DFT results

Experimentally, unstrained KTaO3 (Pm-3m) has a smallest direct gap of 4.15 eV (295 K, spectroscopic ellipsometry). With PBE0@PBE, we obtain for KTaO3 (space group Pm-3m) (+0.8% biaxial strain in the (001) plane) a calculated min. direct gap of 5.154 eV.
With GGA-PBEsol, we obtain for Al3PAsSb (space group Cm) a calculated min. direct gap of 0.765 eV.